compound; space group; system; observed; functional; remark; result
heazlewoodite (trinickel disulfide); -; +3.6% biaxial strain in the (11-20) plane; -; LDA; -; "N(E) within ~0.2 eV of E_F 0.402 states/eV per atom; strain-induced change in total energy 23.80 meV atom⁻¹; average in-plane stress (tensile positive) 8.012 GPa"
Ba2FeWO6; Fm-3m; +2% biaxial strain in the (001) plane, other dimensions held; unstrained Ba2FeWO6 (I4/m): ordered moment = 3.49 μB (for Fe, 10 K, neutron powder diffraction); GGA-PBE; -; "N(E) within ~0.2 eV of E_F 0.261 states/eV per atom; spin polarization around the Fermi energy -100 %; largest atomic spin magnetic moment 3.708 μ_B"
RuCuGa4; Pmmm; -0.75% biaxial strain in the (001) plane; -; PBE+rVV10L; -; N(E) within ~0.2 eV of E_F 0.349 states/eV per atom
Nb3TaC4; R-3m; -; -; GGA-PBEsol; -; N(E) within ~0.2 eV of E_F 0.379 states/eV per atom
TaVS5; I4mm; -; -; LDA; -; N(E) within ~0.2 eV of E_F 0.612 states/eV per atom
FePtPd2Ni4; Pmm2; +1% biaxial strain in the (010) plane, other dimensions held; -; GGA-PBEsol; -; "N(E) within ~0.2 eV of E_F 1.139 states/eV per atom; spin polarization around the Fermi energy -55.04 %; largest atomic spin magnetic moment 2.941 μ_B; strain-induced change in total energy 3.543 meV atom⁻¹; average in-plane stress (tensile positive) 4.515 GPa"
BaSrIrO4; I4mm; +1.5% shear strain between [110] and [001]; -; PW91; -; N(E) within ~0.2 eV of E_F 0.532 states/eV per atom
TiMoS5; Pm; on the lattice of HfMoS5; -; GGA-PBEsol; doubtful; N(E) within ~0.2 eV of E_F 0.402 states/eV per atom
LiIn2Ge2; I41/amd; -; -; GGA-PBE; doubtful; N(E) within ~0.2 eV of E_F 0.322 states/eV per atom
VNbCN; R3m; -; -; revTPSS; -; "N(E) within ~0.2 eV of E_F 0.410 states/eV per atom; mean magnitude of the group velocity on the Fermi surface 4.750 10⁵ m/s"
NiCu; R-3m; on the lattice of TiCu; -; GGA-PBEsol; doubtful: the average over energy may be far from the value at the Fermi level itself, and can even change the other way; N(E) within ~0.2 eV of E_F 1.352 states/eV per atom
copper antimony disulfide; R3m; -; -; optB88-vdW; -; "N(E) within ~0.2 eV of E_F 0.554 states/eV per atom; mean magnitude of the group velocity on the Fermi surface 4.272 10⁵ m/s"
SrTiB4C4; P4/m; -; -; GGA-PBEsol; -; N(E) within ~0.2 eV of E_F 0.133 states/eV per atom
TiNbN2; C2/m; +1.5% uniaxial strain along [010]; -; vdW-DF-cx; -; N(E) within ~0.2 eV of E_F 0.407 states/eV per atom
AuInO2; P63/mmc; -; -; GGA-PBEsol; doubtful; N(E) within ~0.2 eV of E_F 0.064 states/eV per atom
half-Heusler NbCoSb; F-43m; +2.4% biaxial strain in the (001) plane, other dimensions held; -; LDA; doubtful: the average over energy may be far from the value at the Fermi level itself, and can even change the other way; N(E) within ~0.2 eV of E_F 1.595 states/eV per atom
NbReS4; P-6m2; -; -; rev-vdW-DF2; -; N(E) within ~0.2 eV of E_F 0.764 states/eV per atom
TiGeSi; C2/c; +1.5% uniaxial strain along [100]; -; GGA-PBE; -; "N(E) within ~0.2 eV of E_F 0.364 states/eV per atom; strain-induced change in total energy 2.293 meV atom⁻¹; uniaxial normal stress (compression negative) 3.422 GPa"
SnHgTeSe; -; sheet; -; LDA; doubtful: the k-mesh, or the interpolation on it, may be too coarse; N(E) within ~0.2 eV of E_F 0.396 states/eV per atom
PdAu; R-3m; -; -; GGA-PBEsol; doubtful; N(E) within ~0.2 eV of E_F 0.651 states/eV per atom
NbCo; Pm-3m; -; -; GGA-PBEsol; -; "N(E) within ~0.2 eV of E_F 0.989 states/eV per atom; mean magnitude of the group velocity on the Fermi surface 3.137 10⁵ m/s; spin polarization around the Fermi energy 8.96 %; largest atomic spin magnetic moment 1.368 μ_B"
W4FeNiB4; C2/m; -1.5% biaxial strain in the (100) plane; -; GGA-PBE; -; N(E) within ~0.2 eV of E_F 0.377 states/eV per atom
AuAg3Sn4; C2/m; -; -; GGA-PBE; -; N(E) within ~0.2 eV of E_F 0.385 states/eV per atom
cubic strontium molybdate(IV); -; -; shear modulus = 70 GPa (cubic perovskite); GGA-PBE; -; "N(E) within ~0.2 eV of E_F 0.380 states/eV per atom; arithmetic mean of the Voigt and Reuss shear moduli 82.58 GPa; Young's modulus (Voigt–Reuss–Hill average) 215.2 GPa; elastic modulus C11 338.7 GPa; elastic modulus C12 103.5 GPa; elastic modulus C44 64.96 GPa"
La3Ag; P63/mmc; at 2 GPa; -; AM05; -; N(E) within ~0.2 eV of E_F 1.193 states/eV per atom
PdPtGe2; Pmn21; on the lattice of PdNiGe2; -; GGA-PBE; -; N(E) within ~0.2 eV of E_F 0.282 states/eV per atom
Ta3W2C5; R-3m; -1.5% biaxial strain in the (0001) plane; -; r²SCAN; doubtful; N(E) within ~0.2 eV of E_F 0.322 states/eV per atom
Hf3ZrC3N; Pmmm; -; -; rSCAN; -; N(E) within ~0.2 eV of E_F 0.163 states/eV per atom
KTiOTe; Pmm2; +2% biaxial strain in the (010) plane; -; r²SCAN; -; "N(E) within ~0.2 eV of E_F 0.133 states/eV per atom; spin polarization around the Fermi energy 49.44 %; largest atomic spin magnetic moment 0.910 μ_B"
SnGe; I-4m2; +3.6% uniaxial strain along [110]; -; GGA-PBE; -; "N(E) within ~0.2 eV of E_F 0.478 states/eV per atom; mean magnitude of the group velocity on the Fermi surface 12.01 10⁵ m/s; uniaxial normal stress (compression negative) 2.883 GPa"
NbHg; Pmma; -; -; TPSS; -; "N(E) within ~0.2 eV of E_F 0.849 states/eV per atom; mean magnitude of the group velocity on the Fermi surface 3.256 10⁵ m/s"
Ti2W; Cmmm; on the lattice of Hf2W; -; GGA-PBEsol; -; N(E) within ~0.2 eV of E_F 1.982 states/eV per atom